DFT results

| formula | space group | method | theoretical band gap [eV] | experimental value |
|---|---|---|---|---|
| orthorhombic InRh₃Te₂S₃ | P2₁2₁2₁ | hybrid DFT (HSE06) | 0.66 | - |
| triclinic CuMg₁₂BS₁₄ | P1 | r²SCANh | 3.04 | - |
| tetragonal SrTa₂O₆ | P4/mmm | hybrid DFT (HSE06) | 3.63 | SrTa2O6 (phase not stated): band gap = 4.4 eV (powder) |
| tetragonal Ba₂SrGe₂O₇ | I4/mmm | hybrid DFT (HSE06) | 3.16 | - |
| cubic Co₃Si | Fm3̄m | revTPSS | 0.00 | Co3Si (phase not stated): band gap = 0 eV (metallic, no gap) |
| cubic Sc₂O₃ | Ia3̄ | hybrid DFT (HSE06) | 5.69 | band gap = 6.3 eV |
| K4ZnAs2 | R-3m | hybrid DFT (HSE06) | 1.43 | - |
| orthorhombic MgAl₂O₄ | Cmcm | hybrid DFT (HSE06) | 7.18 | - |